Simulation summary

L21 Pd₂HfGa by DFT-PBEsol -> enthalpy of formation -0.8 eV/atom
CsCl-type ScCu by r²SCAN+rVV10 -> enthalpy of formation -0.3 eV/atom
alpha-CuInSe₂ by revPBE -> enthalpy of formation -0.4 eV/atom [experiment: formation enthalpy = -200 kJ/mol]
C15 YRh₂ by r²SCAN+D4 -> enthalpy of formation -0.8 eV/atom [experiment: formation enthalpy = -196 kJ/mol (by direct-synthesis calorimetry)]
UB₄ (No. 127) by DFT-PBE -> enthalpy of formation -0.5 eV/atom [experiment: formation enthalpy = -245.7 kJ/mol (298 K)]
Zr₅Sn₃ (No. 193) by DFT-HSE06 -> enthalpy of formation -0.7 eV/atom [experiment: formation enthalpy = -0.7379 eV/atom (direct synthesis calorimetry)]
Cs2ZnSn3Se8 (P212121) by DFT (LDA) -> enthalpy of formation -0.6 eV/atom
beta-KBH₄ by DFT-HSE06 -> enthalpy of formation -0.4 eV/atom [experiment: KBH4 (Fm-3m): formation enthalpy = -229 kJ/mol]